Computed values

Compound	Space group	Theory	Remark	Formation energy [eV/atom]	measured
RbLuS$_2$	R$\bar{3}$m	LDA	-	-1.98	-
B2 YRh	Pm-3m	PBE	-	-0.85	formation enthalpy = -152.2 kJ/mol, or -0.7887 eV/atom (powder, direct synthesis calorimetry at 1473 K)
SiRuGe	P4/nmm	r²SCAN	-	-0.27	-
MoSi2-type HfPd$_2$	-	LDA	-	-0.86	-
YGaN$_2$	P$\bar{4}$m2	PBE	doubtful: it includes the strain energy of another functional's geometry	-0.75	-
β-PdCu	-	PBEsol	-	-0.10	formation enthalpy = -25.3 kJ/mol
SrAlSi	P$\bar{6}$m2	r²SCAN	-	-0.47	-
Nb4CN2	I4/mmm	PET-MAD-S 1.6 (machine-learned potential)	-	-0.99	-
CsAu3Te2	P-3m1	WC	doubtful: it includes the strain energy of another functional's geometry	-0.31	-
Pd$_2$In$_3$	P$\bar{3}$m1	PET-OMAD-S (machine-learned potential)	-	-0.50	formation enthalpy = -285 kJ/mol (300 K, high-temperature direct drop calorimetry)
Y3MgTl2	P-3m1	LDA	-	-0.43	-
IrS2	P42/mnm	MS2	doubtful: it includes the strain energy of another functional's geometry	-0.10	IrS2 (Pnma): formation enthalpy = -138 kJ/mol
AuGa2	Fm-3m	PBE	-	-0.24	-
WMoGe	I$\bar{4}$m2	PBE	doubtful: it includes the strain energy of another functional's geometry	0.71	-
BeAl$_2$Rh$_3$	P$\bar{3}$m1	PET-OMAD-S (machine-learned potential)	-	-0.95	-
silica	Cc	PBE	doubtful: it includes the strain energy of another functional's geometry	-2.68	formation enthalpy = -907.4 kJ/mol (298.15 K, assessed thermochemical data)